Simulation summary

| crystal | symmetry | system | experimental value | functional | remark | ω$_{max}$(Γ) [cm⁻¹] |
|---|---|---|---|---|---|---|
| ordered Cd$_2$Sn$_{0.5}$Si$_{0.5}$O$_4$ | #82 | - | - | PBEsol | without LO-TO splitting | 855 |
| chalcopyrite CuAlS$_2$ | #122 | - | highest zone-centre phonon = 446 cm⁻¹ (single crystal, 300 K, Raman scattering) | PBEsol | without LO-TO splitting | 436 |
| CrCdAlF6 | P312 | - | - | PBEsol | doubtful: it relaxed to a cell whose proportions differ from the given one's by over 8%; without LO-TO splitting | 460 |
| WRuAl | I4mm | - | - | PET-MAD-S 1.6 (machine-learned potential) | without LO-TO splitting | 330 |
| ordered In$_{0.5}$Al$_{0.5}$Sb | #160 | +1.6% strain along the [11$\bar{2}$0] axis, no transverse cell relaxation | - | PBEsol | without LO-TO splitting | 310 |
| Ba$_2$TiNbO$_6$ | #225 | - | - | MACE-MPA-0 (machine-learned potential) | without LO-TO splitting | 608 |
| In$_2$N | #186 | - | - | HSE06 | without LO-TO splitting | 343 |
| Ag$_2$HgSnS$_4$ | #121 | - | - | optB88-vdW | without LO-TO splitting | 302 |
| AgNCO | Cmcm | - | - | LDA | doubtful: it relaxed to a cell whose proportions differ from the given one's by over 8%; without LO-TO splitting | 2168 |
| NbSnS2Se2 | P-6m2 | - | - | LDA | without LO-TO splitting | 362 |
| LiLaSn$_2$O$_6$ | #146 | - | - | SevenNet-0+D3(BJ) (machine-learned potential) | without LO-TO splitting | 707 |
| wurtzite BAs | #186 | under 12 GPa | BAs (zinc blende, F-43m) at ambient pressure: highest zone-centre phonon = 698 cm⁻¹ (single crystal, 294 K, Raman spectroscopy) | PBEsol | without LO-TO splitting | 765 |